{"formula": "La2InN", "sg": "Cmcm", "xc": "r2SCAN", "volume [Å³/atom]": 24}
{"formula": "P₄ON₆", "sg": "Pnnm", "xc": "HSE06", "volume [Å³/atom]": 13}
{"formula": "CuPN2", "sg": "I-42d", "xc": "r2SCAN", "volume [Å³/atom]": 10}
{"formula": "orthorhombic Ni₂Ge", "xc": "r2SCAN", "volume [Å³/atom]": 12}
{"formula": "tetragonal LaC2", "sg": "I4/mmm", "xc": "r2SCAN", "volume [Å³/atom]": 17, "measured": "volume = 16.95 Å³/atom (diffraction)"}
{"formula": "Y4Al2O9", "sg": "P21/c", "xc": "r2SCAN", "volume [Å³/atom]": 14, "measured": "volume = 13.60 Å³/atom (293 K, diffraction)"}
{"formula": "Hf2NiAl8", "sg": "P4/mmm", "xc": "r2SCAN", "volume [Å³/atom]": 16}
{"formula": "Ba₄Nb₂O₉", "sg": "P6₃/m", "xc": "r2SCAN", "volume [Å³/atom]": 18}